| Formula | Space group | System | Theory | Remark | Calculated bandgap energy [eV] | experiment |
|---|---|---|---|---|---|---|
| GeP | - | sheet | rVV10 | - | 1.15 | - |
| Ba4SeSTe2 | Pmm2 | - | WC | - | 1.48 | - |
| HgZn2SeTe2 | C222, No. 21 | - | HISS | doubtful | 0.49 | - |
| SbInO3 | R3c, No. 161 | - | PBEsol0 | - | 4.82 | - |
| Ta-V compound TaV5 | P-3m1, No. 164 | - | revTPSS | - | 0.00 | - |
| Mn-Ir-Co compound MnIr2Co | P4/mmm, No. 123 | - | hybrid DFT (HSE06) | - | 0.00 | - |
| Nb2Co3Ge | P63/mmc | - | OFR2 | - | 0.00 | - |
| Hf4CN2 | I-4m2, No. 119 | - | rev-vdW-DF2 | - | 0.00 | - |
| U2AsPS2 | P4/nmm | 1 + 1 superlattice | DFT (PBEsol) | - | 0.00 | - |
| sodium strontium antimonide NaSrSb | F-43m, No. 216 | - | TASK | - | 2.86 | - |
| ordered Cs0.5K0.5AuCl4 | P-1, No. 2 | superlattice with a 2 + 2 repeat | DFT (r2SCAN) | - | 2.13 | - |
| Zr2MoWSe8 | Pm | 1 + 1 superlattice | GFN1-xTB (tight binding) | doubtful: it relaxed to a cell whose proportions differ from the given one's by over 8% | 0.00 | - |
| ordered ZrIn0.5Ga0.5 | Cmmm, No. 65 | - | DFT (PBEsol) | - | 0.00 | - |
| Zn-Co compound Zn3Co | I4/mmm, No. 139 | - | hybrid DFT (HSE06) | - | 0.00 | - |
| wurtzite CdTe | P63mc, No. 186 | - | hybrid DFT (HSE06) | - | 1.55 | CdTe (P63mc): band gap = 1.47 eV (film, UV-Vis absorption) |
| SnPbTe2 | P-3m1 | 3 + 3 superlattice | DFT (PBEsol) | - | 0.00 | - |
| CsKRbAu3As2 | R3m, No. 160 | superlattice with a 1 + 1 repeat | SCAN0 | - | 2.60 | - |
| delafossite CuInO2 | R-3m | - | PBEsol+U | - | 1.01 | - |
| lautite (CuAsS) | Pnma, No. 62 | - | DFT (PBEsol) | - | 0.00 | - |
| niobium vanadium carbide NbVC2 | Pmmm, No. 47 | superlattice with a 3 + 3 repeat | DFT (PBEsol) | - | 0.00 | - |
| ordered Sn0.5Ge0.5Se2 | P2221, No. 17 | superlattice with a 2 + 2 repeat | GW (G0W0 from r2SCAN) | - | 2.68 | - |
| MnCuCo4Sn2 | P4/mmm | 1 + 1 superlattice | hybrid DFT (HSE06) | doubtful: it relaxed to a cell whose proportions differ from the given one's by over 8% | 0.00 | - |
| PbAt2 | - | sheet, two layers, turned 180°, At over Pb | HISS+SOC | - | 1.15 | - |
| Ru-Al compound RuAl2 | Pnma, No. 62 | - | DFT (LDA) | - | 0.00 | RuAl2 (Fddd): band gap = 0.3 eV (polycrystal, 95% dense, Arrhenius fit of resistivity above 500 K) |